First-principles data

## rhombohedral PtCoOSe (space group R3m)
PBEsol results
volume: 13.5 Å³/atom

## trigonal In₂GaP₃ (space group P3m1)
GFN1-xTB (tight binding) results
volume: 24.9 Å³/atom

## In3GaP4 (space group R3m)
PBEsol results
volume: 24.1 Å³/atom

## monoclinic Pt₃NiGe₂Si₂ (space group Pm), biaxial ε∥ = +3%, (100) plane
r2SCAN results
volume: 15.5 Å³/atom

## orthorhombic Ca₃MgF₈ (space group Cmmm), biaxial ε∥ = -1%, (010) plane
PBEsol results
volume: 12.4 Å³/atom

## tetragonal MoCo (space group P4/mmm)
PBE results
volume: 13.0 Å³/atom

## copper, biaxial ε∥ = +0.8%, (001) plane
PBEsol results
volume: 11.4 Å³/atom
lab value: unstrained Cu (Fm-3m): volume 11.60 Å³/atom (diffraction)

## rhombohedral GaBPSb (space group R3m)
PBE results
volume: 19.7 Å³/atom

## trigonal ZrSiGe₂ (space group P3m1)
PET-OMat-S (machine-learned potential) results
volume: 21.1 Å³/atom

## cubic TiMo₇ (space group Im3̄m)
PBE results
volume: 15.7 Å³/atom

## Zr2Se3Te (space group Cm), -0.5% biaxial strain in the (100) plane
LDA results
volume: 25.0 Å³/atom

## tetragonal GeZnO₂ (space group P4/nmm)
MACE-MPA-0 (machine-learned potential) results
volume: 14.8 Å³/atom